Simulation summary

| compound | space group | lab value | functional | volume [Å^3/atom] |
|---|---|---|---|---|
| NiRhIn2 | #225 | - | r2SCAN | 15.9 |
| Hf3V2Si3 | P63/mcm | - | r2SCAN | 15.9 |
| LaMgAl2 | I41/amd | - | r2SCAN | 24.8 |
| chromium(II) pyrophosphate (Cr2P2O7) | #12 | Cr2P2O7 (C2/c): volume 11.83 Å³/atom (140 K, diffraction) | r²SCAN+rVV10 | 11.5 |